Computed values

HSE06+D3 run on chalcopyrite CdGeAs2 [I-42d, tetragonal] finished: mean atomic volume = 24.2 Å³ per atom
r2SCAN+rVV10 run on V2CdO6 [Pbcn, orthorhombic] finished: mean atomic volume = 10.9 Å³ per atom [observed: V2CdO6 (C2/m): volume = 12.01 Å³/atom (diffraction)]
r2SCAN run on NiAs-type TiSb [P6_3/mmc, hexagonal] finished: mean atomic volume = 22.1 Å³ per atom [observed: volume = 22.91 Å³/atom (diffraction)]
r2SCAN run on Al4Fe3Mn2 [C2/m, monoclinic] finished: mean atomic volume = 12.9 Å³ per atom
r2SCAN+rVV10 run on Mo2DyCsO8 [Pccm, orthorhombic], NSP calculation finished: mean atomic volume = 15.7 Å³ per atom
r2SCAN run on Mg3Au2Ga3 [Cmcm] finished: mean atomic volume = 18.6 Å³ per atom
r2SCAN+rVV10 run on Al3Hf5 [P6_3/mcm, hexagonal] finished: mean atomic volume = 19.9 Å³ per atom
r2SCAN run on Zn7PdO16 [R-3, rhombohedral] finished: mean atomic volume = 9.8 Å³ per atom
r2SCAN run on Ti5CO2N2 [R-3m, rhombohedral] finished: mean atomic volume = 9.8 Å³ per atom
r2SCAN run on CuCoZr4 [P4/mcc, tetragonal] finished: mean atomic volume = 18.7 Å³ per atom
r2SCAN run on SrCsI3 [Cmcm, orthorhombic] finished: mean atomic volume = 48.5 Å³ per atom
HSE06 run on V8InCa7O16 [C2, monoclinic] finished: mean atomic volume = 11.8 Å³ per atom
r2SCAN run on HoCu2Si2 [I4/mmm] finished: mean atomic volume = 15.4 Å³ per atom
r2SCAN run on Zn2Ca [P6_3/mmc, hexagonal] finished: mean atomic volume = 19.4 Å³ per atom
r2SCAN run on Al2GaN3 [Cmc2_1, orthorhombic] finished: mean atomic volume = 10.7 Å³ per atom
r2SCAN run on ZrAl2 [Cmmm] finished: mean atomic volume = 18.0 Å³ per atom
r2SCAN+U run on Ni(VO)2(PO4)2·4H2O [I4/m, tetragonal] finished: mean atomic volume = 9.6 Å³ per atom
r2SCAN+rVV10 run on TlCs4Br6 [P4/mnc, tetragonal] finished: mean atomic volume = 39.2 Å³ per atom
r2SCAN run on zinc blende CrAs finished: mean atomic volume = 22.4 Å³ per atom [observed: CrAs (Pnma): volume = 15.57 Å³/atom (diffraction)]
r2SCAN+rVV10 run on In3Hg8K3 [Immm, orthorhombic] finished: mean atomic volume = 27.7 Å³ per atom
r2SCAN+rVV10 run on AlInCu2SeS3 [P1, triclinic] finished: mean atomic volume = 20.3 Å³ per atom
HSE06 run on Ge2N3H [Cmc2_1, orthorhombic] finished: mean atomic volume = 11.7 Å³ per atom
PBEsol run on Al3V12C8 [P6_3/mcm, hexagonal] finished: mean atomic volume = 10.6 Å³ per atom
r2SCAN run on Ge [Fm-3m], no spin finished: mean atomic volume = 19.1 Å³ per atom [observed: Ge (Fd-3m): volume = 22.63 Å³/atom (298 K, diffraction)]
r2SCAN run on Rh2CuTe4 [Fd-3m, cubic] finished: mean atomic volume = 23.9 Å³ per atom
r2SCAN run on Fe8TaZr3 [P3m1, trigonal] finished: mean atomic volume = 14.6 Å³ per atom
r2SCAN+rVV10 run on KV2Te3 [P21/m] finished: mean atomic volume = 28.8 Å³ per atom
HSE06 run on BaAs3 [C2/m, monoclinic] finished: mean atomic volume = 28.0 Å³ per atom
HSE06+D3 run on Cs2TeO4 [Pnma, orthorhombic] finished: mean atomic volume = 23.0 Å³ per atom
r2SCAN+rVV10 run on KLi2PS4 [I-42m] finished: mean atomic volume = 21.0 Å³ per atom
r2SCAN+U run on Mn2Ge3O8 [C2/m, monoclinic] finished: mean atomic volume = 10.7 Å³ per atom
r2SCANh run on perovskite CaZrS3 [Pnma] finished: mean atomic volume = 22.2 Å³ per atom